DFT results

Mg2HgSeTe2 in I-4m2 by r2SCAN+SOC → volume 32 Å³/atom
W2SeO9 in P4/mmm by MACE-MPA-0 (machine-learned potential) → volume 14 Å³/atom
GaAl2In3P3As3 in Cm by DFT (PBE) → volume 25 Å³/atom
FeNi3 in R-3m, -1.5% isotropic strain within the (0001) plane by DFT (PBEsol) → volume 10 Å³/atom; vs observed: unstrained FeNi3 (Pm-3m): volume = 11.14 Å³/atom (diffraction)
Ru7Co in Amm2, -1% uniaxial strain along [001] by PET-OMat-S (machine-learned potential) → volume 13 Å³/atom
Ga6Zn11Eu2 in R-3m by PBE+U → volume 18 Å³/atom
wurtzite MgTe by DFT (r2SCAN) → volume 34 Å³/atom; vs observed: volume = 32.42 Å³/atom (diffraction)
Al2In3As2Sb3 in R3m, +2% isotropic strain within the (0001) plane by DFT (PBE) → volume 32 Å³/atom
ZnCdS2 in R3m, -3% isotropic strain within the (0001) plane by AM05 → volume 21 Å³/atom
ZrPbSr2O6 in Fm-3m by DFT (PBEsol) → volume 14 Å³/atom
GeSiN2O in P21 by DFT (PBEsol) → volume 13 Å³/atom
Pt2Pd2GeSi3 in Pm by DFT (PBEsol) → volume 15 Å³/atom
ZnCdO2 in P-4m2 by PW91 → volume 15 Å³/atom
Zn5CoO6 in Cm by DFT (PBE) (remark: not the ground state) → volume 12 Å³/atom
W2TiTa2C5 in C2/m by DFT (r2SCAN) → volume 11 Å³/atom
HfZrO4 in P-4m2 by PET-MAD-S 1.6+D3(BJ) (machine-learned potential) → volume 11 Å³/atom
W2Ta in Fmmm, +2.4% isotropic strain within the (001) plane by EAM (force field) → volume 17 Å³/atom
CoMnGeSi11 in P21 by DFT (PBE) → volume 15 Å³/atom
Co in Fm-3m, spins ferromagnetic by DFT (r2SCAN) → volume 11 Å³/atom; vs observed: Co (Fm-3m): volume = 11.13 Å³/atom (diffraction)
Ta2NaKS6 in P4/mmm, at a pressure of 8 GPa by DFT (PBEsol) → volume 20 Å³/atom
Ruddlesden-Popper SnSr2O4 in I4/mmm, -1.6% isotropic strain within the (110) plane by DFT (r2SCAN) → volume 15 Å³/atom
CsCl-type LiAu in Pm-3m by DFT (LDA) → volume 14 Å³/atom
AlGaScY2N5 in Cm, uniaxial strain ∥ [100]: -0.75% by PET-OMAD-S (machine-learned potential) → volume 12 Å³/atom
SrScGeH in P-6m2 by DFT (PBE) → volume 21 Å³/atom